Simulation summary

compound & space group & experiment & method & second-order elastic constant C33 [GPa] & second-order elastic constant C44 [GPa] & second-order elastic constant C66 [GPa] \\
\hline
antifluorite magnesium germanide & - & C44 = 47 GPa (single crystal, 298 K, adiabatic) & HSEsol & 124 & 48.2 & 48.2 \\
Th3P4-type La₃S₄ & - & - & r2SCAN & 110 & 28.5 & 28.5 \\
iron monoaluminide (FeAl) & Pm3̄m & - & PBE & 252 & 140 & 140 \\
Co₃Al₂Si₃O₁₂ & Ia3̄d & - & MS2 & 313 & 91.5 & 91.5 \\
pyrochlore ytterbium titanate & - & - & MS2 & 355 & 101 & 101 \\
K2Zn(CN)4 & Fd-3m & - & r2SCAN & 26.7 & 3.5 & 3.5 \\
MAX-phase Ti₂GeC & - & - & rVV10 & 281 & 112 & 100 \\
antifluorite magnesium stannide & Fm3̄m & C44 = 36.6 GPa (sound velocities) & r2SCAN+D4 & 90.3 & 41.0 & 41.0 \\
ferric oxychloride (FeOCl) & Pmmn & - & optB88-vdW & 35.0 & 12.6 & 46.5 \\
YCu₂ & Imma & - & BLYP & 89.8 & 19.0 & 14.8 \\
Bi2Ga4O9 & Pbam & - & B3LYP & 210 & 64.6 & 73.9 \\
BaZnF4 & Cmc21 & - & optB86b-vdW & 78.0 & 17.4 & 28.4 \\